## IGZO in R3m, No. 160, -1.5% uniaxial strain along [0001]
PBE results
calculated band gap: 1.41 eV
observed: unstrained InGaZnO4 (R-3m): band gap = 3.5 eV (single crystal)

## NaPbI3 in Pm-3m
BLYP results
shear modulus (Hill average): 4.57 GPa
Young's modulus (Hill average): 12.20 GPa
elastic constant C11: 28.30 GPa
elastic constant C12: 4.50 GPa
elastic constant C44: 2.09 GPa

## TiZrSrBaO6 in Pmm2, No. 25, -1.6% uniaxial strain along [001]
PET-OMAD-S+D3(BJ) (machine-learned potential) results
energy relative to the unstrained cell: 2.492 meV/atom
uniaxial stress, positive in tension: -4.019 GPa

## Zn2N in R-3m, No. 166
LDA results
volume: 11.2 Å³/atom

## Cu2HOI in Pnma, No. 62, at 8 GPa
PBEsol results
volume: 13.2 Å³/atom

## GeSSe in C2, No. 5, C2 order
HSE06 results
remark: doubtful: it includes the strain energy of another functional's geometry
energy relative to the I212121 order: 0.531 meV/atom

## MnPtNi2 in C2/m
PBE results
net magnetic moment: 1.28 μB/atom

## InGaSe2 in R3m, at 6 GPa
SevenNet-0+D3(BJ) (machine-learned potential) results
volume: 23.7 Å³/atom

## Cs2InBiF6 in Fm-3m
PBEsol results
remark: doubtful; without LO-TO splitting
highest zone-center phonon frequency: 408 cm-1

## scandium oxysulfide in I4/mmm, No. 139
PBE results
hole mass (harmonic mean over directions): 0.638 m_e

## ZrAl2SrO6 in P4/mmm, No. 123
PBEsol results
elastic constant C33: 381.2 GPa
elastic constant C44: 147.7 GPa
Poisson's ratio (Hill average): 0.220
longitudinal speed of sound in a polycrystal: 8.509 km/s
transverse speed of sound in a polycrystal: 5.098 km/s
elastic Debye temperature: 779.6 K

## In9Ni2K in P6/mmm, No. 191, +2% biaxial strain in the (11-20) plane, other dimensions held
PET-OMat-S (machine-learned potential) results
energy relative to the unstrained cell: 4.974 meV/atom
mean in-plane stress, positive in tension: 1.526 GPa

## HAuO2 in Pnma, No. 62, at 10 GPa
revPBE+D3(BJ) results
remark: doubtful: it includes the strain energy of another functional's geometry
enthalpy relative to the Pmn21 structure: -65.81 meV/atom

## zinc(II) oxide in R-3m, No. 166, on the lattice of NiO
PBEsol results
shear modulus (Hill average): 96.52 GPa
Young's modulus (Hill average): 261.6 GPa
elastic constant C11: 423.6 GPa
elastic constant C12: 233.1 GPa
elastic constant C13: 246.6 GPa
elastic constant C33: 407.7 GPa
observed: unstrained ZnO (P63mc): shear modulus = 45.6 GPa (polycrystal, 298 K), Young's modulus = 127 GPa (ceramic, 298 K, extrapolated to zero porosity)

## InAuFeZr in P4mm, No. 99
PET-OMat-S (machine-learned potential) results
shear modulus (Hill average): 32.68 GPa
Young's modulus (Hill average): 88.18 GPa
elastic constant C11: 132.3 GPa
elastic constant C12: 85.47 GPa
elastic constant C13: 76.23 GPa
elastic constant C33: 136.0 GPa

## zinc-blende ZnS, -0.5% biaxial strain in the (111) plane
CHGNet 0.3.0 (machine-learned potential) results
volume: 20.1 Å³/atom
observed: unstrained ZnS (F-43m): volume = 20.51 Å³/atom (diffraction)

## CuRu in Pm-3m, No. 221
PET-OMat-S (machine-learned potential) results
volume: 12.9 Å³/atom

## MoS2, sheet, +1.5% biaxial strain in its plane
PBEsol results
energy relative to the unstrained cell: 6.244 meV/atom
mean in-plane stress, positive in tension: 2.456 N/m

## Si2N2O in Cmc21
PBE results
longest distance from O to its first shell of neighbours: 1.639 Å

## tantalum dioxide in Fm-3m, No. 225, at 6 GPa
PET-OMAD-S (machine-learned potential) results
volume: 9.9 Å³/atom
observed: TaO2 (I41/a) at ambient pressure: volume = 11.31 Å³/atom (diffraction)

## Sn2InAg5 in Pmm2, No. 25
r2SCAN results
volume: 20.0 Å³/atom

## CaC2-type strontium dicarbide, +1% uniaxial strain along [001]
PBEsol results
volume: 18.6 Å³/atom
observed: unstrained SrC2 (I4/mmm): volume = 19.09 Å³/atom (diffraction)

## NbMoN2I2 in P-6m2
r2SCAN+rVV10 results
density of states within about 0.2 eV of the Fermi level: 0.642 states/eV per atom

## PtMoS4 in P-6m2, No. 187
rVV10 results
density of states within about 0.2 eV of the Fermi level: 0.510 states/eV per atom